Computed values

DFT (LDA) predicts that niobium on the bismuth site in rhombohedral BiAlO3 (on 1 of 8 sublattice sites) has a net spin moment of the cell of 1.998 μB and a largest spin moment on one atom of 1.457 μB.
DFT-r2SCAN predicts that a (10-10)-oriented surface of AgGa3Al intermetallic in P63mc (thickness t = 10.2 Å) (remark: doubtful: it includes the strain energy of another functional's geometry) has a surface energy of 0.65 J/m2.
DFT-r2SCAN predicts that silver on the palladium site (next to 2 Mg, 4 Mn and 6 Pd) in MgMn2Pd5 intermetallic in C2/m (on 1 of 20 sublattice sites) has a lattice constant a of 5.744 Å, a lattice constant b of 5.744 Å, a lattice constant c of 7.871 Å, a mean distance from the doped site to its 12 nearest neighbours of 2.806 Å and a change in volume per atom of 0.530 %.
AM05 predicts that Lu3ScH4O4Se4 in Cm (remark: doubtful: it includes the strain energy of another functional's geometry) has a formation energy of -1.94 eV/atom.
r2SCAN+SOC gives a neutral iridium vacancy (site 3 of 3) in Ca2Ir5B4 (calcium iridium boride) in Fmmm (44-atom host supercell, chemical potentials taken from the elemental phases) a formation energy of 3.12 eV.
DFT-r2SCAN gives a neutral selenium interstitial in RbAg3Se2 (rubidium silver selenide) in P-3m1 (supercell size: 36 atoms) a net spin moment of the cell of 2 μB and a largest spin moment on one atom of 0.650 μB.
DFT-PBEsol predicts that a (100)-oriented surface of Hg2ZnO3 (mercury zinc oxide) in Cmc21 (thickness t = 5.3 Å) has an electron affinity of 3.85 eV.
DFT-HSE06 gives LaY5Sb6 in C2/m a density of states within about 0.4 eV of the Fermi level of 0.101 states/eV per atom.
SCAN+rVV10 predicts that MgY2Te4 (magnesium yttrium telluride) in C2/m (remark: doubtful: it includes the strain energy of another functional's geometry) has a formation energy of -1.41 eV/atom.
DFT-PBEsol predicts that Na2CdBr3Cl in Amm2 has a static dielectric constant of 6.2.
vdW-DF2 predicts that PbHg3Se4 in Pmn21 (remark: doubtful: it includes the strain energy of another functional's geometry) has a formation energy of -0.19 eV/atom.
r2SCAN+SOC gives TiW2MoAl12 intermetallic in Pmm2 a density of states within about 0.4 eV of the Fermi level of 0.371 states/eV per atom.
DFT-r2SCAN predicts that a neutral Hf vacancy in Hf4NbN5 in I4/m (30-atom cell) has a density of states within about 0.4 eV of the Fermi level of 0.257 states/eV per atom.
PET-OMat-S (machine-learned potential) gives Co3RhSb8 (cobalt rhodium antimonide) in P1 a formation energy of -0.23 eV/atom.
AM05 predicts that molybdenum on the manganese site (next to 4 Co and 4 Mn) in Mn2CoSn intermetallic in F-43m (on 1 of 16 sublattice sites) (remark: doubtful: the cells may be in different spin or electronic states, so their differences needn't come from the stated change) has a density of states within about 0.4 eV of the Fermi level of 0.907 states/eV per atom, a spin polarisation near the Fermi level of 35.26 %, a net spin moment of the cell of 23.23 μB and a largest spin moment on one atom of 3.047 μB.
When MnSb2O6 (P321) is measured, the band gap is 1.78 eV (nanostructure, photoacoustic spectroscopy). DFT-HSE06 gives rosiaite-type MnSb2O6 (11-20) (thickness t = 5.2 Å) (remark: doubtful: the cell's symmetry or starting geometry may have kept it from a lower structure) a calculated band gap of 1.00 eV.
HSE03 gives antimony on the platinum site in CaPt2O4 (calcium platinum oxide) in P42/mmc (on 1 of 8 sublattice sites) a density of states within about 0.4 eV of the Fermi level of 0.342 states/eV per atom.
DFT-r2SCAN predicts that Zn4In2AsPN8 in Pm (remark: doubtful: it includes the strain energy of another functional's geometry) has an energy of mixing from Zn2InPN4 and Zn2InAsN4 in the Pmn21 structure of 4.251 meV/atom.
DFT-HSE06 gives a (010)-oriented surface of Mo3Ag intermetallic in Cmmm (thickness t = 4.3 Å) (remark: doubtful: it includes the strain energy of another functional's geometry) a surface energy of 2.05 J/m2.
DFT-r2SCAN gives a neutral La-on-Zn antisite in La3Zn2Ga in Cmmm (24-atom cell) a density of states within about 0.4 eV of the Fermi level of 0.877 states/eV per atom.
r2SCAN+SOC gives the (001) surface of RuN2 in Pnnm (6.7 Å film) a work function of 3.91 eV.
DFT-PBEsol predicts that In substituting for Pd (site 2 of 2) in PtPd3Te8 in P-3m1 (1 in 9) has a substitution energy of 0.67 eV.
PBEsol+DMFT predicts that VCoAs in Pnma has a largest lasting moment of a d shell in the paramagnet of 0.735 μB, a largest instantaneous moment of a d shell of 2.028 μB and a mass enhancement of the quasiparticles of 1.805.
DFT-PBEsol predicts that Na2AgAuPb2Se4 in P-1 has a hole mass (harmonic mean over directions) of 0.490 m_e and an energy of mixing from NaAuPbSe2 and NaAgPbSe2 in the P2/c structure of -2.025 meV/atom.